Simulation summary

Sc3InAl2N6 (P4mm), +0.8% biaxial strain in the (001) plane; PET-MAD-S 1.6 (machine-learned potential); volume: 10.7 Å³ per atom
Ge₂Y₂Te₅ (P-3m1), +0.75% biaxial strain in the (0001) plane; rVV10; volume: 32.5 Å³ per atom
ordered Si₀.₅Ge₀.₅ (Imm2); GFN1-xTB (tight binding); volume: 23.1 Å³ per atom
Al₃GaCuMgO₈ (R3m); PBEsol; volume: 9.7 Å³ per atom
Fe2CoNi (P4mm), +0.75% uniaxial strain along [100]; EAM (force field); volume: 11.4 Å³ per atom
NbSi5C6 (P3m1), -1.6% biaxial strain in the (0001) plane; r2SCAN; volume: 10.7 Å³ per atom
defect chalcopyrite CdIn2Te4 (I-4); AM05; volume: 35.0 Å³ per atom [lab value: volume = 34.10 Å³/atom (diffraction)]
RbLiF2 (C2/c), -1% uniaxial strain along [100]; PBEsol; volume: 15.5 Å³ per atom [lab value: unstrained RbLiF2 (C2/c): volume = 15.92 Å³/atom (diffraction)]
AuCoMoTi (P4mm), +1.6% biaxial strain in the (001) plane; PBE; volume: 15.2 Å³ per atom
LiAgB2Si2 (P-3m1), at 1.5 GPa; WC; volume: 13.1 Å³ per atom
Chevrel-type Mo₆LuS₈, -1.2% biaxial strain in the (0001) plane; PET-OMat-S (machine-learned potential); volume: 17.6 Å³ per atom
SrTiO₃ (strontium titanium oxide) (P4/mbm); PET-OMAD-S+D3(BJ) (machine-learned potential); volume: 11.5 Å³ per atom [lab value: SrTiO3 (Pm-3m): volume = 11.91 Å³/atom (diffraction)]
MoTiSe₄ (P-6m2), -1.5% uniaxial strain along [0001]; GFN1-xTB (tight binding) (remark: doubtful: it relaxed to a cell whose proportions differ from the given one's by over 8%); volume: 19.6 Å³ per atom
PdCo₃ (Imm2), no spin; PBE; volume: 11.7 Å³ per atom
ordered InSe₀.₅S₀.₅ (P6₃mc), at 2 GPa; PET-OMat-S+D3(BJ) (machine-learned potential); volume: 26.4 Å³ per atom
K₆Si₂O₇ (P2₁/c), +0.8% uniaxial strain along [010]; PET-OMAD-S (machine-learned potential); volume: 16.9 Å³ per atom [lab value: unstrained K6Si2O7 (P21/c): volume = 17.05 Å³/atom (diffraction)]
Rb₂GeSe₃ (C2/m); PET-OMat-S (machine-learned potential); volume: 36.8 Å³ per atom [lab value: volume = 33.99 Å³/atom (diffraction)]
ordered Sn₀.₅Ge₀.₅Se₂ (P-3m1); LDA; volume: 22.9 Å³ per atom
Co₂PtPdO₄ (C2/m), -1.5% biaxial strain in the (100) plane; PET-OMAD-S (machine-learned potential); volume: 9.8 Å³ per atom
ordered Ga₀.₅Al₀.₅As₀.₅Sb₀.₅ (R3m); PBE; volume: 26.7 Å³ per atom
NbSSe (P-6m2); GFN1-xTB (tight binding); volume: 16.6 Å³ per atom
ordered W₀.₆Mo₀.₄ (C2/m), +1.6% biaxial strain in the (001) plane; PBEsol; volume: 15.8 Å³ per atom
delta-molybdenum mononitride (P6₃mc), +0.75% biaxial strain in the (0001) plane; r2SCAN; volume: 10.2 Å³ per atom [lab value: unstrained MoN (P63mc): volume = 10.01 Å³/atom (diffraction)]
VCSi (Fdd2), at 1.5 GPa; PET-OMAD-S (machine-learned potential) (remark: doubtful: it relaxed to a cell whose proportions differ from the given one's by over 8%); volume: 9.7 Å³ per atom